First-principles data

Within LDA, rhombohedral Sb (space group R-3m) (-2.25% biaxial strain in the (10-10) plane, other dimensions held) (remark: doubtful: the k-mesh, or the interpolation on it, may be too coarse) is found to have a density of states within about 0.2 eV of the Fermi level of 0.102 states/eV per atom.
Within PBE, AlGaInP3 (space group Cm) (-3% uniaxial strain along [010]) is found to have a hole mass (harmonic mean over directions) of 0.249 m_e, an energy relative to the unstrained cell of 7.457 meV/atom and a uniaxial stress, positive in tension of -3.537 GPa.
Within r²SCAN, WMoN2 (space group Cc) (-1% biaxial strain in the (001) plane) is found to have a longest distance from N to its first shell of neighbours of 2.246 Å and a strain normal to the (001) plane of 0.718 %.
Ta2ZrC3 (space group C2/m) was studied in LDA, where its density of states within about 0.4 eV of the Fermi level equals 0.292 states/eV per atom.
Within PBEsol, cubic HfPbO3 (space group Pm-3m) is found to have a shear modulus (Hill average) of 92.81 GPa, a Young's modulus (Hill average) of 237.9 GPa, an elastic constant C11 of 357.8 GPa, an elastic constant C12 of 93.16 GPa and an elastic constant C44 of 72.96 GPa.
Within PW91, B1 InN is found to have a volume of 12.9 Å³/atom. As measured, InN (P63mc) has a volume of 15.39 Å³/atom (diffraction).
Pb4SSe3 (space group P4/mmm) (-3% uniaxial strain along [001]) was studied in GFN1-xTB (tight binding), where its lowest optical phonon at the zone centre (negative if imaginary) equals -93.51 cm⁻¹.
Within rev-vdW-DF2, W4S3Se3Te2 (space group P3m1) is found to have a formation energy of -0.53 eV/atom.
PtCu3 (space group Pm-3m) was studied in PBEsol (remark: without LO-TO splitting), where its highest zone-center phonon equals 243 cm-1.
Within r²SCAN, SrAl2ZrO6 (space group R32) is found to have a density of 5.343 g/cm³, a mean distance to the nearest neighbour of 1.958 Å, a lattice constant a of 5.262 Å, a lattice constant c of 12.78 Å and a mean distance from the Sr site to its 12 nearest neighbours of 2.653 Å.
LiAuSb (space group F-43m) (+3% uniaxial strain along [110]) was studied in PET-MAD-S 1.6 (machine-learned potential), where its volume equals 21.6 Å³/atom.
AlF3 (space group Pm-3m) was studied in PBE, where its calculated band gap equals 7.41 eV. As measured, AlF3 (R-3c) has a band gap of 11.0 eV (approximate value).
Within GFN1-xTB (tight binding), 2H-WSe2 (space group P63/mmc) (-0.75% biaxial strain in the (0001) plane) is found to have a volume of 18.6 Å³/atom. Experiment gives unstrained WSe2 (P63/mmc) a volume of 20.15 Å³/atom (diffraction).
Within PBE, cubic perovskite MoBaO3 (at 20 GPa) is found to have a lowest optical phonon at the zone centre (negative if imaginary) of 161.4 cm⁻¹.
BiMn2Cl (space group P3m1) (at 3 GPa) was studied in PBEsol+U, where its magnetic moment equals 0.00 μB/atom.
Ni7Fe (space group Cmmm) (+2.4% uniaxial strain along [001], other dimensions held) was studied in PBEsol, where its density of states within about 0.2 eV of the Fermi level equals 1.298 states/eV per atom, its spin polarisation near the Fermi level equals -72.92 %, its largest spin moment on one atom equals 2.779 μB, its energy relative to the unstrained cell equals 6.724 meV/atom and its uniaxial stress, positive in tension equals 8.352 GPa.
HgCs2Br4 (space group P21) was studied in LDA, where its calculated band gap equals 2.25 eV.
PbGeO3 (space group Cm) (+2% uniaxial strain along [100]) was studied in PBE (remark: doubtful: it relaxed to a cell whose proportions differ from the given one's by over 8%), where its calculated smallest direct gap equals 1.131 eV.
Al3Ta3C5 (space group P63/mmc) was studied in LAK, where its density of states within about 0.4 eV of the Fermi level equals 0.233 states/eV per atom.
CaFCl (space group P63/mmc) (+1.5% uniaxial strain along [1-100]) was studied in PBEsol, where its calculated band gap equals 5.40 eV.
TaBGe2 (space group P3m1) was studied in r²SCAN, where its volume equals 17.1 Å³/atom.
Within r²SCAN, NbTa2N3 (space group P-62m) is found to have a formation energy of -1.36 eV/atom.
Within PBEsol, cubic CaVO3 (space group Pm-3m) is found to have a density of states within about 0.2 eV of the Fermi level of 0.315 states/eV per atom, a spin polarisation near the Fermi level of 13.98 % and a largest spin moment on one atom of 0.303 μB.
Within r²SCAN, TiVGe2Si2 (space group C2) (+2.4% shear strain between [010] and [100]) is found to have a density of states within about 0.2 eV of the Fermi level of 0.340 states/eV per atom, an energy relative to the unstrained cell of 2.869 meV/atom and a shear stress of 2.704 GPa.
Within MACE-MPA-0 (machine-learned potential), Hg2SeTe (space group P-4m2) (on the lattice of Cd2SeTe) is found to have a lowest optical phonon at the zone centre (negative if imaginary) of 19.20 cm⁻¹.
PdNi2 (space group P-3m1) was studied in SCAN (remark: doubtful), where its volume equals 12.1 Å³/atom.
Y2MgTe4 (space group P-6m2) was studied in PBE, where its electron effective mass equals 1.05 m_e.
Within EAM (force field), B2 CoAl (space group Pm-3m) (+4.5% uniaxial strain along [111]) is found to have an energy relative to the unstrained cell of 18.10 meV/atom and a uniaxial stress, positive in tension of 10.92 GPa.
Within revPBE, Ta2YLuO8 (space group C2) is found to have a hole mass (harmonic mean over directions) of 1.868 m_e.
Ir was studied in SevenNet-0 (machine-learned potential), where its bulk modulus equals 317 GPa. In experiments on Ir (Fm-3m), the bulk modulus is 341 GPa (fcc, 300 K, neon pressure medium, to 70 GPa, XRD compression).
Within SevenNet-0 (machine-learned potential), Al2TiLaO6 (space group P4/mmm) (remark: without LO-TO splitting) is found to have a highest zone-center phonon of 952 cm-1.
Within PBE, AuLaGe (space group P63mc) (remark: doubtful) is found to have a density of states within about 0.2 eV of the Fermi level of 0.218 states/eV per atom.